## RhLa<sub>2</sub>Se (11-20) [R-3m], 4.1 Å film
DFT (PBEsol) results
surface energy per unit area: 0.89 J/m^2

## L12 SnPt<sub>3</sub> (111) [Pm-3m], 6.9 Å film
DFT (PBEsol) results
density of states N(E) averaged over approximately E<sub>F</sub> ± 0.2 eV: 0.889 states/eV per atom

## Al<sub>2</sub>GaN<sub>3</sub> [C2/m]
r2SCAN+D4 results
theoretical largest E<sub>g</sub> near the Fermi energy: 3.599 eV
theoretical E<sub>LUMO</sub> − E<sub>HOMO</sub>: 3.599 eV
lab value: Al2GaN3 (alloy, P63mc): band gap 4.87 eV (film, optical transmittance and reflectance)

## ScAg3As2O7N [Cm], close pair
hybrid DFT (HSE06) results
theoretical largest E<sub>g</sub> near the Fermi energy: 0.883 eV
theoretical E<sub>LUMO</sub> − E<sub>HOMO</sub>: 0.883 eV
M<sub>tot</sub> per cell: 2 Bohr magnetons
maximum spin magnetic moment on a single atom: 0.834 Bohr magnetons

## beta-cristobalite-type GeO<sub>2</sub> [I-42d]
DFT (r2SCAN) results
lattice parameter along the a axis: 5.058 angstrom
unit-cell edge length c: 7.533 angstrom
calculated density: 3.607 g/cm^3
average nearest-neighbor distance: 1.748 angstrom
shortest interatomic distance: 1.748 angstrom
lab value: GeO2 (phase not stated): density 4.28 g/cm³

## CdBa<sub>2</sub>S<sub>3</sub> [Pnma]
GW (G₀W₀@PBEsol) results
theoretical largest E<sub>g</sub> near the Fermi energy: 3.075 eV
theoretical E<sub>LUMO</sub> − E<sub>HOMO</sub>: 3.075 eV

## Sn<sub>2</sub>Zn<sub>2</sub>Sr (100) [P2<sub>1</sub>/m], 18.7 Å film
hybrid DFT (HSE06) results
theoretical VBM–CBM gap: 0.00 eV

## CuZnBi [F-43m], (110) surface, 8.7 Å film
BEEF-vdW results
work function φ: 3.92 eV

## AuCu<sub>2</sub>Ni<sub>8</sub> [C2/m]
EAM (force field) results
mean atomic volume: 11.6 Å3/atom

## Pt<sub>3</sub>HfY<sub>2</sub>Si<sub>4</sub> [P-4m2], Pt-site Au (Au<sub>Pt</sub>) (8-fold site), 1 in 9
SevenNet-0 (machine-learned potential) results
substitution energy E<sub>sub</sub>: 1.01 eV

## rhombohedral BaCN<sub>2</sub>, Ba-site Pb (Pb<sub>Ba</sub>), 1 in 12
r2SCAN+SOC results
remark: doubtful: it includes the strain energy of another functional's geometry
substitution energy E<sub>sub</sub>: 4.36 eV

## Al<sub>9</sub>Mg<sub>5</sub> [R-3m], Al-site Si (Si<sub>Al</sub>) (site 1 of 3), 1 in 36
DFT (r2SCAN) results
density of states N(E) averaged over approximately E<sub>F</sub> ± 0.4 eV: 0.388 states/eV per atom

## GaAl3As4 [P3m1], neutral Ga-on-As antisite (site 4 of 4), 32-atom cell, from the pure elements
MACE-MPA-0 (machine-learned potential) results
formation enthalpy: 1.99 eV

## Ga<sub>2</sub>CuPd<sub>3</sub> (010) [Ibam], 19.7 Å film
hybrid DFT (HSE06) results
remark: doubtful: it includes the strain energy of another functional's geometry
surface energy per unit area: 1.12 J/m^2

## ordered Ta<sub>0.375</sub>Nb<sub>0.625</sub>P [P1], neutral Nb antisite on the Ta site (Nb<sub>Ta</sub>) (site 2 of 2), 32-atom cell
DFT (PBEsol) results
theoretical E<sub>LUMO</sub> − E<sub>HOMO</sub>: 0.000 eV

## V<sub>2</sub>Co<sub>2</sub>O<sub>7</sub> (110) [C2/m], 9.8 Å film
MACE-MPA-0 (machine-learned potential) results
surface energy per unit area: 0.34 J/m^2

## MoZr<sub>5</sub>Hf<sub>2</sub>C<sub>4</sub>N<sub>4</sub> [Fmm2], close pair
hybrid DFT (HSE06) results
remark: doubtful: it includes the strain energy of another functional's geometry
defect pairing energy (negative when pairing is favourable): 0.442 eV

## La<sub>3</sub>B<sub>2</sub>N<sub>4</sub> (100) [Immm], 7.2 Å film
HSEsol+SOC results
theoretical VBM–CBM gap: 0.00 eV

## Ti6Bi2N [P-3m1], (0001) surface, 9.6 Å film
HISS results
remark: doubtful: it includes the strain energy of another functional's geometry
surface energy per unit area: 1.67 J/m^2

## Fe<sub>4</sub>Mn<sub>3</sub> (100) [C2/m], 8.0 Å film
SevenNet-l3i5 (machine-learned potential) results
surface energy per unit area: 2.05 J/m^2

## TiWC<sub>2</sub> [Pmm2], neutral Ti antisite on the W site (Ti<sub>W</sub>), 32-atom cell, from the pure elements
DFT (PBEsol) results
formation enthalpy: -0.24 eV

## Rh<sub>3</sub>YB<sub>2</sub> [P6/mmm], B-site Cl (Cl<sub>B</sub>), 1 in 12
r2SCAN+SOC results
density of states N(E) averaged over approximately E<sub>F</sub> ± 0.4 eV: 0.353 states/eV per atom

## K2CdGeO4 [I-4]
DFT-LDA results
average electron effective mass: 0.39 m_0

## AuPt<sub>2</sub>Ba<sub>6</sub> (10-10) [P-31m], 6.8 Å film
PET-MAD-S 1.6 (machine-learned potential) results
surface energy per unit area: 0.57 J/m^2

## Zn<sub>4</sub>Mg<sub>6</sub>Ba [P-6m2], neutral Zn vacancy (V<sub>Zn</sub>) (9-fold site), 33-atom cell, from the pure elements
DFT (PBEsol) results
formation enthalpy: 0.86 eV

## GaPtSi [F-43m], Si-site Cu (Cu<sub>Si</sub>), 1 in 8
N12 results
substitution energy E<sub>sub</sub>: 0.81 eV

## Ta<sub>2</sub>ScYO<sub>8</sub> [C2], O-site P (P<sub>O</sub>) (site 4 of 4), 1 in 16
AM05 results
theoretical largest E<sub>g</sub> near the Fermi energy: 1.371 eV
theoretical E<sub>LUMO</sub> − E<sub>HOMO</sub>: 0.252 eV

## Ba2FeNbO6 [Fm-3m], Ta substituting for Nb, 1 in 4
vdW-DF-C09 results
remark: not the ground state; doubtful: it includes the strain energy of another functional's geometry
substitution energy E<sub>sub</sub>: -0.71 eV

## RhIr<sub>3</sub>La<sub>2</sub>Si<sub>4</sub> [P-4m2], neutral Ir antisite on the Rh site (Ir<sub>Rh</sub>), 40-atom cell, from the pure elements
SCAN+rVV10 results
remark: doubtful: it includes the strain energy of another functional's geometry
formation enthalpy: 0.13 eV

## Cu2CdSnS4 [Pmn21], Bi substituting for Cd, 1 in 4
hybrid DFT (HSE06) results
remark: doubtful
theoretical largest E<sub>g</sub> near the Fermi energy: 1.015 eV
lab value: undoped Cu2CdSnS4 (tetragonal, I-42m): band gap 1.4 eV

## MoSiC<sub>2</sub> (11-20) [R3m], 7.7 Å film
DFT (PBEsol) results
density of states N(E) averaged over approximately E<sub>F</sub> ± 0.2 eV: 0.461 states/eV per atom

## TaHfSe<sub>3</sub>Te [P3m1], Te-site I (I<sub>Te</sub>), 1 in 4
rVV10 results
substitution energy E<sub>sub</sub>: -0.85 eV